DFT results

compound; symmetry; case; theory; remark; result; lab value
wurtzite MgS; P6₃mc; -; DFT (r2SCAN); -; volume 22.7 Å³/atom; MgS (Fm-3m): volume = 17.61 Å³/atom (diffraction)
NZr₂; P4₂/mnm; -; DFT (r2SCAN); -; "shear modulus 71 GPa; Young's modulus 190 GPa"; -
Na₃Sn; I4/mmm; -; the RPA on the bulk modulus (on PBEsol's orbitals); -; bulk modulus by the RPA 19.4 GPa; -
ThB2C2; P4/mbm; -; the RPA on the volume (on r²SCAN's orbitals); -; volume by the RPA 11.02 Å³ per atom; -
Cd5OS4; P21; (10-2) surface; r²SCAN+rVV10; -; surface energy 0.62 J/m2; -
(111)-oriented CoFe₇ surface; Im3̄m; -; DFT (r2SCAN); -; surface energy 2.81 J/m2; -
MgTi4Co5; P4/mmm; -; DFT (r2SCAN); -; formation energy -0.32 eV/atom; -
ZnAlAsS; R3m; -; AFQMC on cohesion (against r²SCAN); -; correction by AFQMC to the cohesive energy 0.04 eV per atom; -
As₂Ni₂O₈Sr; R3̄; -; the RPA on the spins' coupling (on r²SCAN+U's orbitals); too small to rank the orders; lead of parallel spins by the RPA -3 meV per magnetic atom; -
C₃HfZr₂; P3̄m1; -; DFT (r2SCAN); -; "density 8.54 g/cm³; energy above competing phases 3 meV/atom; states at Fermi level 0.13 per eV per atom"; -
La₂PbTe; R3̄m; -; hybrid DFT (HSE06); -; calculated band gap 0.00 eV; -
ordered Hg₀.₂₅Zn₀.₇₅Te; Pmn2₁; -; DFT (r2SCAN); -; "density 6.25 g/cm³; energy above competing phases 10 meV/atom; cohesive energy 2.21 eV/atom"; -